Computed values

Calculations on PtAu2Al6 (Immm) with r2SCAN meta-GGA yield a net spin moment of 0.0 μB per atom.
Calculations on V2CoNi (I4/mmm) with OFR2 yield a net spin moment of 0.0 μB per atom.
Calculations on Rb2Si4O9 (C2/m) with r2SCAN meta-GGA yield a net spin moment of 0.0 μB per atom.
With r2SCAN meta-GGA, we obtain for SrRh2Bi2 (P4/nmm) (remark: the magnetic order is undecided) a net spin moment of 0.0 μB per atom.
Calculations on Y2Si2O7 (yttrium disilicate) (Cm) with r2SCAN meta-GGA yield a net spin moment of 0.0 μB per atom.
With r2SCAN+rVV10, we obtain for TlSmW2O8 (C2/c) (remark: 4f moments left out) a net spin moment of 0.0 μB per atom.
With r2SCAN+U, we obtain for V6Si2O13 (P-1) (remark: the magnetic order is undecided) a net spin moment of 0.0 μB per atom.
With HSE06 hybrid DFT, we obtain for ZnAl2S4 (zinc thioaluminate) (I-4) a net spin moment of 0.0 μB per atom.
With r2SCAN+U+rVV10, we obtain for TiV2O7 (Cc) a net spin moment of 0.0 μB per atom.
Calculations on BeSe (P63/mmc) with HSE06 hybrid DFT yield a net spin moment of 0.0 μB per atom.
Calculations on BaCu2O4 (Cmmm) with r2SCAN+U yield a net spin moment of 0.0 μB per atom.
Calculations on InBi2 (P-3m1) with DFT-LDA yield a net spin moment of 0.0 μB per atom.
Calculations on ZnGa4ON4 (Imm2) with HSE06 hybrid DFT yield a net spin moment of 0.0 μB per atom.
Calculations on Cs2SrSnO3 (P21/m) with r2SCAN meta-GGA yield a net spin moment of 0.0 μB per atom.
Calculations on TmAgSn (F-43m) with r2SCAN+rVV10 (remark: 4f moments left out) yield a net spin moment of 0.0 μB per atom.
With r2SCAN+rVV10, we obtain for rock salt barium telluride (Fm-3m) a net spin moment of 0.0 μB per atom.
With r2SCAN meta-GGA, we obtain for CeAl (Pm-3m) a net spin moment of 0.0 μB per atom. As measured, CeAl (Cmcm) has a saturation moment per atom of 0.8 μB (in a saturating field, 2 K, magnetisation at 140 kOe).
With r2SCAN meta-GGA, we obtain for Mg7CrS8 (I4/mmm) (remark: the magnetic order is undecided) a net spin moment of 0.2 μB per atom.
With r2SCAN+U, we obtain for Cu3Co2AlO6 (C2/m) a net spin moment of 0.0 μB per atom.
Calculations on In3GaSb4 (P-43m) with r2SCAN+rVV10 yield a net spin moment of 0.0 μB per atom.
With HSEsol, we obtain for La2BeO4 (Pnma) a net spin moment of 0.0 μB per atom.
Calculations on LuHfIr6Te4 (P-3m1) with r2SCAN+D4 yield a net spin moment of 0.0 μB per atom.
Calculations on Cu4MoO5 (I-4) with r2SCAN+rVV10 yield a net spin moment of 0.0 μB per atom.
With r2SCAN meta-GGA, we obtain for Sc2SCl2 (P-3m1) a net spin moment of 0.0 μB per atom.
With r2SCAN meta-GGA, we obtain for Dy12Pb3SnB4 (Im-3m) (remark: 4f moments left out) a net spin moment of 0.0 μB per atom.
With HSE06 hybrid DFT, we obtain for Ag2CuAsS4 (Pc) a net spin moment of 0.0 μB per atom.
With r2SCAN+rVV10, we obtain for SnSiAs2 (R3m) a net spin moment of 0.0 μB per atom.
With r2SCAN meta-GGA, we obtain for Mo2Ir3B5 (Imm2) a net spin moment of 0.0 μB per atom.
Calculations on MgSe2 (Pnnm) with r2SCAN+rVV10 yield a net spin moment of 0.0 μB per atom.
Calculations on Y3Se2S (Immm) with r2SCAN meta-GGA yield a net spin moment of 0.0 μB per atom.
Calculations on Hg2ZnTe2Se (Imm2) with r2SCAN meta-GGA yield a net spin moment of 0.0 μB per atom.
Calculations on SnO (tin monoxide) (Pmn21) with r2SCAN+rVV10 yield a net spin moment of 0.0 μB per atom.